First-principles data

Task: estimate the PBEsol result for NiAuIn2 [P2/m].
Answer: formation enthalpy -0.2 eV atom⁻¹

Task: estimate the PBE result for In2GaAl5N8 [P3m1] (ε_biax = -0.8% in the (0001) plane).
Answer: unit-cell parameter a 3.216 Å, lattice parameter c 21.28 Å, crystal density 4.761 g/cm^3, nearest-neighbor distance averaged over all atoms 1.930 Å, minimum first-shell distance around Ga 1.943 Å and longest center-to-vertex distance in the Ga coordination polyhedron 1.971 Å

Task: estimate the PET-MAD-S 1.6 (machine-learned potential) result for InAuSb2 [R3m].
Answer: G_VRH 7.64 GPa, aggregate Young's modulus Y (VRH) 21.85 GPa, C11 62.30 GPa, C12 44.26 GPa, C13 46.64 GPa and C33 66.18 GPa

Task: estimate the GW (G₀W₀@PBE) result for Ru4GeSi3 [R3] (-1.5% uniaxial strain along [0001]) (remark: doubtful: the step to a band edge, which was taken from another method's bands, may not hold here).
Answer: calculated Eg (direct) 0.376 eV

Task: estimate the r2SCAN result for cubic perovskite ScLaO3 [Pm-3m].
Answer: V/N 13 Å³ per atom
When ScLaO3 (Pnma) is measured, the volume is 13.31 Å³/atom (diffraction).

Q: What does PET-MAD-S 1.6 (machine-learned potential) give for Nb2O2F3 [C2/c] (+3% biaxial strain in the (001) plane, other dimensions held)?
A: The elastic strain energy is 15.07 meV per atom and the mean in-plane stress σ∥ (positive = tensile) is 6.159 GPa.

Q: What does PBE give for a sheet of TiSnSe4 (+1.5% biaxial strain in its plane)?
A: The DOS near EF (about ±0.2 eV) is 0.212 states/eV per atom.

Q: What does SCAN give for Ca2TiNbO6 [P4/mmm]?
A: The formation enthalpy is -3.3 eV atom⁻¹.